The (010) surface of Cu2SnS3 (Cc) (17.2 Å film) was studied in LDA, where its ionisation energy equals 5.1 eV. Experimentally, Cu2SnS3 (Cc) has an ionisation energy of 5.18 eV (powder, photoemission yield spectroscopy).

A sheet of Bi2Te3 (R-3m) (3 layers) was studied in LDA, where its ionisation energy equals 5.2 eV. In experiments on Bi2Te3 (R-3m), the ionisation energy is 5.3 eV (photoemission threshold).

the CdHg2ZnS4(010) surface (Cm, no. 8) (slab thickness = 4.1 Å) was studied in PBE, where its ionisation energy equals 5.8 eV.

A (11-20)-oriented slab of ordered In0.5Al0.5P (approximately 8 Å thick, {110} in cubic notation, with antimony replacing the outermost phosphorus) was studied in optB88-vdW, where its ionisation energy equals 5.4 eV.

Within HSE06@PBE, the ilmenite-type lithium niobate(10-11) surface (slab thickness = 13.0 Å) is found to have an ionisation energy of 8.6 eV.

Within rev-vdW-DF2, a 2D sheet of molybdenum trioxide-II (P2_1/m, no. 11) (2L) is found to have an ionisation energy of 8.7 eV. In experiments on MoO3 (Pnma), the ionisation energy is 9.5 eV.

Within PBE, the ordered Sn0.5Ge0.5O2(001) surface (P-42_1m, no. 113) (slab thickness = 12.2 Å) is found to have an ionisation energy of 5.8 eV.

the ordered Al0.5Ga0.5N(11-20) surface (P3m1, no. 156) (slab thickness = 4.7 Å) was studied in PBE, where its ionisation energy equals 5.5 eV.